Calculated properties

Fe2PrGeC (001) surface [No. 63] by r2SCAN -> surface formation energy 1.84 J/m^2
Zn4TeSe2S [I-42m] by HSE06+D3 -> calculated lowest direct bandgap 2.52 eV, calculated energy gap including spin-orbit interaction 2.38 eV, volumetric mass density 5.32 g/cm^3, E_hull (compound itself excluded from the hull) 19 meV/atom
Hg3SeS2 [No. 5] by r2SCAN -> high-frequency dielectric constant ε_∞ (r2SCAN) 7.28
BaGaBO3F2 [No. 176] by HSE06 -> calculated lowest direct bandgap 7.59 eV
Ti2SiB [No. 194] by r2SCAN -> magnetization M 0.00 Bohr magnetons per atom
RbLuO2 [R-3m] by an estimate of Ce³⁺'s light (r²SCAN+U ΔSCF and a learned potential's force constants, scaled to measurement) -> estimated Ce³⁺ 5d–4f photoluminescence (PL) energy 1.80 eV
AlTi4C3 [No. 194] by r2SCAN -> formation enthalpy -0.91 eV/atom
SnRh2Ge [No. 4] by r2SCAN -> volumetric mass density 10.34 g/cm^3, E_hull (compound itself excluded from the hull) 103 meV/atom, cohesive energy (E_coh) 4.96 eV/atom, density of states at the Fermi level 0.17 per eV per atom
YTaPt6 [P4/mmm], interstitial B by r2SCAN -> E_b of one added B atom -1.41 eV, volume occupied by a single inserted B atom 13.9 Å³, net spin moment change of the simulation cell after inserting one boron atom 0.00 μ_B
CuZn3InS5 [P1] by r²SCAN+rVV10 -> bulk modulus B_0 79 GPa
OsBi6O12 [No. 148] by r2SCAN -> largest site-resolved magnetic moment 0.84 μ_B, net magnetization 0.00 T, absolute DOS spin polarization at E_F 0.00 %, energy of the lowest non-ferromagnetic order relative to the ferromagnetic state -16 meV per magnetic atom
Hg2Sc7Te2 [No. 44], elements: metals by r²SCAN+rVV10 -> lowest antisite pair formation energy 0.79 eV